{"compound": "Mn4Zn3GaSi4", "space_group": "Amm2", "system": "on the lattice of Mn4Zn3GaGe4", "method": "PET-OMat-S (machine-learned potential)", "remark": "without LO-TO splitting", "highest zone-center phonon frequency [cm-1]": 338}
{"compound": "rhombohedral Ta₂NbWSe₆", "space_group": "R3, rhombohedral", "method": "TM", "volume [Å³/atom]": 19.9}
{"compound": "tetragonal KHI₂", "space_group": "I4/mcm, tetragonal", "system": "biaxially strained by +3% in the (001) plane", "method": "DD-r²SCANH", "computed smallest direct gap [eV]": 5.989}
{"compound": "Sb2SO6", "space_group": "C2/c", "method": "HSE06", "computed band gap [eV]": 4.38}
{"compound": "SrBiAsO6", "space_group": "P312", "system": "-2.4% biaxial strain in the (0001) plane", "method": "r²SCAN", "energy relative to the unstrained cell [meV/atom]": 15.20, "mean in-plane stress, positive in tension [GPa]": -7.263}
{"compound": "tetragonal Ni₃Sn", "space_group": "I4/mmm, tetragonal", "method": "rVV10", "computed band gap [eV]": 0.00, "expt.": "Ni3Sn (P63/mmc): band gap = 0 eV (metallic, no gap)"}
{"compound": "tetragonal Hg₃ZnSe₄", "space_group": "I4̄2m, tetragonal", "method": "revTPSS", "remark": "doubtful: it includes the strain energy of another functional's geometry", "formation energy [eV/atom]": -0.26}
{"compound": "hexagonal VIrCo", "space_group": "P6₃/mmc, hexagonal", "method": "HSE06", "volume [Å³/atom]": 12.1}